DFT results

PBEsol run on WS2, sheet finished: ionisation energy = 5.7 eV
r2SCAN run on Sn4S5Se3 (R3m), -2.25% uniaxial strain along [1-100], other dimensions held finished: electron effective mass m* = 0.35 m_0
r2SCAN run on InAlN2 (Pmc21), +2.4% biaxial strain in the (001) plane finished: computed energy band gap = 1.8 eV; vs measured: Al0.5In0.5N (alloy, wurtzite, P63mc): optical gap 2.56 eV (film, sputtered on sapphire, degenerate n-type 10^20-10^21 cm-3, Burstein-Moss shifted)
PBEsol run on Si3Ge2Sn (Imm2), -1.2% biaxial strain in the (001) plane (remark: doubtful: the gap is so narrow that the bands may be crossed or inverted) finished: computed E_g^dir = 0.056 eV
r2SCAN run on Al2GaPAs2 (P3m1), +1.5% uniaxial strain along [0001], other dimensions held finished: hole eff. mass (directional harmonic avg.) = 0.218 m_0, strain energy = 2.453 meV per atom, uniaxial stress (+ tensile, − compressive) = 2.363 GPa
LDA run on simple cubic selenium (Pm-3m) finished: volume = 21 Å^3/atom; vs measured: Se (P21/c): volume 30.13 Å³/atom (diffraction)
r2SCAN+D4 run on 2H-zinc(II) selenide (remark: doubtful: it includes the strain energy of another functional's geometry) finished: ΔH_f = -0.8 eV/atom; vs measured: ZnSe (F-43m): formation enthalpy -163.18 kJ/mol
PBE run on Al3GaN4 (Pm), -3% uniaxial strain along [100], other dimensions held finished: avg. NN distance r_NN = 1.890 Å, min. Al–1NN distance = 1.874 Å, distance from Al to its farthest first-shell neighbor = 1.900 Å